{"compound": "AuCu3-type UTl3", "method": "DFT (r2SCAN)", "volume [Å³ per atom]": 26.9, "experiment": "volume 25.54 Å³/atom (diffraction)"}
{"compound": "ordered ZnS0.5Se0.5", "space_group": "Cm, #8", "system": "Cm-ordered, unlike-pair fraction 44%", "method": "DFT (PBEsol)", "volume [Å³ per atom]": 20.7}
{"compound": "Sr3Sc2ZrO9", "space_group": "P-3m1, #164", "method": "DFT (r2SCAN)", "volume [Å³ per atom]": 14.1}
{"compound": "Al4NP2As", "space_group": "Pm", "method": "GFN1-xTB (tight binding)", "volume [Å³ per atom]": 19.0}
{"compound": "HgCd5S4Te2", "space_group": "P3m1, #156", "method": "AM05", "volume [Å³ per atom]": 28.5}
{"compound": "Li2Se", "space_group": "Pn-3m, #224", "method": "AM05", "volume [Å³ per atom]": 28.9, "experiment": "Li2Se (Fm-3m): volume 18.05 Å³/atom (diffraction)"}
{"compound": "ZrB12", "space_group": "Fm-3m, #225", "system": "under biaxial strain of +2.4% in the (111) plane", "method": "CHGNet 0.3.0 (machine-learned potential)", "volume [Å³ per atom]": 8.0, "experiment": "unstrained ZrB12 (Fm-3m): volume 7.82 Å³/atom (293 K, diffraction)"}
{"compound": "W2Mo2S5Te3", "space_group": "P3m1, #156", "system": "-1.6% uniaxial deformation along [11-20]", "method": "BEEF-vdW", "volume [Å³ per atom]": 21.5}
{"compound": "body-centered cubic Li", "method": "DFT (r2SCAN)", "volume [Å³ per atom]": 21.0, "experiment": "volume 21.63 Å³/atom (293 K, diffraction)"}
{"compound": "TaW5Nb", "space_group": "Fmm2, #42", "method": "hybrid DFT (HSE06)", "volume [Å³ per atom]": 16.3}
{"compound": "BaSbAs2", "space_group": "C2/m, #12", "system": "P = 2 GPa", "method": "DFT (PBEsol)", "volume [Å³ per atom]": 27.3}
{"compound": "CaFe2Si2", "space_group": "I4/mmm", "method": "PET-OMat-S (machine-learned potential)", "volume [Å³ per atom]": 15.4}
{"compound": "W3Ti2Si2C7", "space_group": "R3m, #160", "system": "-2% uniaxial deformation along [0001]", "method": "PET-OMat-S (machine-learned potential)", "volume [Å³ per atom]": 12.3}
{"compound": "FeNiSi", "space_group": "P63/mmc", "method": "rev-vdW-DF2", "volume [Å³ per atom]": 10.9}
{"compound": "Cd4OS3", "space_group": "Pmn21, #31", "system": "-3% uniaxial deformation along [100]", "method": "DFT (PBEsol)", "volume [Å³ per atom]": 22.2}
{"compound": "Sc3Ni2Cu", "space_group": "P-3m1, #164", "system": "under biaxial strain of -2.4% in the (0001) plane", "method": "PET-OMAD-S (machine-learned potential)", "volume [Å³ per atom]": 15.2}